Compound	Space group	Theory	Result	experiment
monoclinic SrNi2V2O8·2H2O	C2/m	HSE06 hybrid DFT	calculated least direct gap 4.29 eV	-
monoclinic La3AsS5Br2	Cc	r2SCAN+rVV10	calculated least direct gap 2.55 eV	-
Ca4S3Cl2	C2/m	HSE06 hybrid DFT	calculated least direct gap 4.29 eV; calculated band gap with spin-orbit coupling 4.02 eV	-
orthorhombic SrCaMgSbAs	Cmc2_1	HSE06 hybrid DFT	calculated least direct gap 1.64 eV; calculated band gap with spin-orbit coupling 1.43 eV; calculated least direct gap with spin-orbit coupling 1.53 eV	-
trigonal AsP	P3m1	HSE06 hybrid DFT	calculated least direct gap 1.85 eV; calculated band gap with spin-orbit coupling 0.16 eV; calculated least direct gap with spin-orbit coupling 1.84 eV	AsP (alloy, Cmce): band gap 0.23 eV (FTIR absorption); P0.5As0.5 (alloy, Cmce): band gap 0.26 eV (absorption edge from polarised infrared reflection)
trigonal Cs2PdPoO6	P-3m1	r2SCAN meta-GGA	calculated least direct gap 2.17 eV; calculated band gap with spin-orbit coupling 2.18 eV	-
monoclinic KUGeO5	C2/c	HSE06 hybrid DFT	calculated least direct gap 3.88 eV	-
HgAu2O4	I41/a	HSE06 hybrid DFT	calculated least direct gap 2.12 eV; calculated band gap with spin-orbit coupling 2.09 eV; calculated least direct gap with spin-orbit coupling 2.09 eV	-